| compound | space group | system | method | remark | result | observed |
|---|---|---|---|---|---|---|
| AlGa3In2N6 | P31m | -3% strain applied along the [1-100] axis | PET-OMat-S+D3(BJ) (machine-learned potential) | - | volume per atom 12.4 Å3/atom | - |
| PtCo2NiSi4 | Pm | - | DFT (PBE) | - | volume per atom 12.8 Å3/atom | - |
| Cu2PbNP | P4/mmm | - | LDA+SOC | - | electronic DOS in a window of about ±0.2 eV centered on the Fermi energy 0.660 states/eV per atom | - |
| GeMoSi7W3 | Pmm2 | - | PET-MAD-S 1.6 (machine-learned potential) | - | E_form -0.29 eV/atom | - |
| BiSbTe | P3m1 | +4.5% uniaxial strain along [1-100], other dimensions held | DFT (PBEsol) | - | uniaxial stress σ (positive in tension) 3.071 GPa | - |
| Al2O6PbZr | R32 | - | DFT (PBEsol) | - | density ρ 7.137 g/cm3; mean nearest-neighbour (NN) spacing 1.971 angstrom; cell parameter a 5.296 angstrom; length of lattice vector c 12.88 angstrom; mean distance d_avg of the 12 nearest atoms from the Pb site 2.674 angstrom | - |
| Mo2Se3Te | P3m1 | -2% (0001) biaxial strain | MACE-MPA-0+D3(BJ) (machine-learned potential) | - | E_strain 9.000 meV per atom; mean in-plane stress (negative in compression) -3.546 GPa | - |
| FeMnPd6 | Fm-3m | - | DFT (PBE) | - | compression modulus 161 GPa | - |
| CuHfN2 | P3m1 | uniaxially strained by -4.5% along [0001], zero transverse strain | DFT (PBE) | - | electronic DOS in a window of about ±0.2 eV centered on the Fermi energy 0.851 states/eV per atom; mean carrier speed at the Fermi energy 2.560 10⁵ m/s; E_strain 26.64 meV per atom; uniaxial stress σ (positive in tension) -16.07 GPa | - |
| Y2SSe2 | P-6m2 | +2% biaxial strain in the (0001) plane, other dimensions held | DFT (PBEsol) | - | E_strain 11.41 meV per atom; mean in-plane stress (negative in compression) 3.086 GPa | - |
| Ba2NbO6Sn | P4/mmm | pressure: 5 GPa | DFT (PBE) | - | cell parameter a 4.141 angstrom; length of lattice vector c 8.283 angstrom; density ρ 6.808 g/cm3; mean nearest-neighbour (NN) spacing 2.211 angstrom; shortest Nb–neighbor distance in the first coordination shell 1.971 angstrom; longest Nb bond length in the first coordination shell 2.070 angstrom | - |
| cubic strontium titanium oxide | Pm-3m | - | WC | - | volume per atom 11.9 Å3/atom | volume 11.91 Å³/atom (diffraction) |
| BaCaMn2O6 | P-6m2 | - | DFT (PBE) | not the ground state; doubtful: the gap is so narrow that the bands may be inverted | electron effective mass 0.82 m₀ | - |
| BaCaO6Ru2 | Imm2 | - | DFT-LDA | - | electronic DOS in a window of about ±0.2 eV centered on the Fermi energy 0.855 states/eV per atom; spin polarization P close to the Fermi level 10.02 %; maximum spin magnetic moment on a single atom 0.291 Bohr magnetons | - |
| K4PBr | R-3m | - | DFT (PBEsol) | - | volume per atom 39.5 Å3/atom | - |
| CoPd6Pt | R-3m | - | EAM (force field) | - | lowest optical phonon frequency at Γ (imaginary shown as negative) 62.58 cm-1 | - |